Simulation summary

Calculations on ordered Hf0.5Ti0.5PtS4 (C2/m, #12) with HSE yield a calculated smallest direct gap of 1.554 eV.

Calculations on Li2CSe3 (C2/m) with r²SCAN yield a calculated smallest direct gap of 0.577 eV.

With r²SCAN, we obtain for a freestanding sheet of GeTe (-1% biaxial strain in its plane) an ionization potential of 4.17 eV.

With GW (G0W0@PBEsol), we obtain for MgTe (Fm-3m) a calculated smallest direct gap of 3.134 eV. When MgTe (zincblende, F-43m) is measured, the band gap is 3.4 eV (direct, low temperature).

With r²SCAN, we obtain for In2V4BO (P-3m1, #164) a density of states at the Fermi level of 0.676 states/eV per atom.

With vdW-DF-cx, we obtain for CuSe (P4/nmm, #129) a calculated band gap of 0.00 eV.

Calculations on Ge2N2O (Cmc2_1, #36) with r²SCAN yield an electron effective mass of 0.32 m_e.

Calculations on Nb2TaC3 (Immm, #71) (+1% biaxial strain in the (001) plane) with PET-OMAD-S (machine-learned potential) (remark: without LO-TO splitting) yield a highest zone-center phonon of 635 cm-1.

Calculations on ordered Cd0.8Hg0.2Se (Imm2, #44) with GGA-PBEsol yield a lowest optical phonon at the zone centre (negative if imaginary) of 23.67 cm⁻¹.

Calculations on Zn6InBi (R-3m) with GGA-PBE yield a density of 7.444 g/cm³, a mean distance to the nearest neighbour of 2.687 Å, a lattice constant a of 4.275 Å, a lattice constant c of 30.28 Å and a mean distance from the In site to its 14 nearest neighbours of 3.216 Å.

With vdW-DF2, we obtain for Nb3Zr2C2N3 (R3m, #160) (at 12 GPa) a density of states within about 0.2 eV of the Fermi level of 0.362 states/eV per atom.

Calculations on ordered W0.5Mo0.5Co3 (P-6m2, #187) with EAM (force field) yield a lowest optical phonon at the zone centre (negative if imaginary) of -89.96 cm⁻¹.

Calculations on Au2MnLa (P4/mmm, #123) (+2% biaxial strain in the (001) plane) with GGA-PBE yield a density of states within about 0.2 eV of the Fermi level of 0.711 states/eV per atom, a mean Fermi velocity of 4.103 10⁵ m/s, a spin polarisation near the Fermi level of -33.39 % and a largest spin moment on one atom of 3.965 μB.

With revPBE, we obtain for delta-Ga3Ni5 (+3% uniaxial strain along [100]) a density of states within about 0.2 eV of the Fermi level of 0.454 states/eV per atom.

Calculations on 33R-SiC (-3% uniaxial strain along [11-20]) with MEAM (force field) yield a volume of 10.2 Å³/atom. Experimentally, unstrained SiC (P3m1) has a volume of 10.34 Å³/atom (diffraction).

With GGA-PBEsol, we obtain for Al4NiCo2Ir (Pmm2, #25) a volume of 12.0 Å³/atom.

With GGA-PBEsol, we obtain for La3Tl (Pm-3m) (+1.2% biaxial strain in the (001) plane) a volume of 31.0 Å³/atom. Experiment gives unstrained La3Tl (Pm-3m) a volume of 32.39 Å³/atom (diffraction).

Calculations on ordered Zr0.25Ti0.75O2 (Cm, #8) (+3% biaxial strain in the (010) plane) with CHGNet 0.3.0 (machine-learned potential) yield an energy relative to the unstrained cell of 13.01 meV/atom and a mean in-plane stress, positive in tension of 5.316 GPa.

Calculations on Sn2AuNi5 (Amm2, #38) with GGA-PBEsol yield a volume of 13.4 Å³/atom.

With MACE-MPA-0 (machine-learned potential), we obtain for SnMn3As (R-3m, #166) (remark: not the ground state; doubtful: it relaxed to a cell whose proportions differ from the given one's by over 8%) a shear modulus (Hill average) of 35.19 GPa, a Young's modulus (Hill average) of 90.15 GPa, a highest zone-centre vibration of the computed cell of 301.1 cm⁻¹, a Poisson's ratio (Hill average) of 0.281, a longitudinal speed of sound in a polycrystal of 4.316 km/s and a transverse speed of sound in a polycrystal of 2.383 km/s.

With DFT-LDA, we obtain for a freestanding sheet of GeSe (+3% biaxial strain in its plane) an ionization potential of 4.89 eV.

Calculations on Ru2Co3Si10 (I4/mmm, #139) with WC yield a density of states within about 0.4 eV of the Fermi level of 0.435 states/eV per atom.

Calculations on BiNi2InSb2 (R3m, #160) with PET-OMat-S (machine-learned potential) yield a formation energy of -0.08 eV/atom.

Calculations on Cu2IrNiCo4 (P2/m, #10) with GGA-PBEsol yield a calculated band gap of 0.00 eV.

With r²SCAN, we obtain for TiLa2O5 (Pnma, #62) (+1% biaxial strain in the (010) plane) an energy relative to the unstrained cell of 1.514 meV/atom and a mean in-plane stress, positive in tension of 1.762 GPa.

With PET-MAD-S 1.6 (machine-learned potential), we obtain for In2GaAl3Sb6 (Cm) a shear modulus (Hill average) of 25.52 GPa and a Young's modulus (Hill average) of 65.03 GPa.

Calculations on SnTiBa2O6 (Pmm2, #25) (+2% biaxial strain in the (001) plane) with PBEsol0 yield a calculated band gap of 3.60 eV.

Calculations on Ta3Ti3C4Si2 (P3m1, #156) with PET-OMat-S (machine-learned potential) yield a shear modulus (Hill average) of 127.0 GPa, a Young's modulus (Hill average) of 317.1 GPa, an elastic constant C11 of 352.5 GPa, an elastic constant C12 of 121.6 GPa, an elastic constant C13 of 144.9 GPa and an elastic constant C33 of 368.9 GPa.

With r²SCAN, we obtain for VTa2C3 (I4/mmm, #139) (-0.75% biaxial strain in the (001) plane) a strain normal to the (001) plane of 0.322 %.

With GGA-PBE, we obtain for FePdCo (I4mm, #107) a density of 9.431 g/cm³, a mean distance to the nearest neighbour of 2.478 Å, a lattice constant a of 2.895 Å, a lattice constant c of 9.297 Å and a mean distance from the Fe site to its 12 nearest neighbours of 2.646 Å.

Calculations on In2TiMoO6 (P4/mmm) (on the lattice of Li2TiMoO6) with AM05 (remark: doubtful) yield a density of states within about 0.2 eV of the Fermi level of 0.435 states/eV per atom.

With GGA-PBEsol, we obtain for Mg (C2/m, #12) a bulk modulus of 38 GPa. When Mg (hcp, P63/mmc) is measured, the bulk modulus is 35.4 GPa (polycrystal).